Calculated properties

Sc4Y3N7 (space group Cm, no. 8), -2% (001) biaxial strain | r2SCAN | lattice parameter along the a axis 14.16 Å | b-axis length 3.245 Å | c 8.169 Å | theoretical density 5.176 g/cc | average nearest-neighbor distance 2.247 Å | shortest bond length from Y to its first coordination sphere 2.260 Å
InSc2YN4 (space group I4/mmm, no. 139) | r2SCAN+D3(BJ) | lowest optical-branch frequency at the BZ center (negative for an imaginary mode) 137.8 cm-1
L12 FeNi3 (space group Pm-3m) | EAM (force field) | V/N 10 Å³/atom [experimental value: volume = 11.14 Å³/atom (diffraction)]
Sn2InCu (space group P-6m2, no. 187) | r2SCAN | theoretical density 7.309 g/cc | average nearest-neighbor distance 2.762 Å | lattice parameter along the a axis 4.265 Å | c 11.99 Å | mean distance d_avg of the 8 nearest atoms from the Cu site 2.726 Å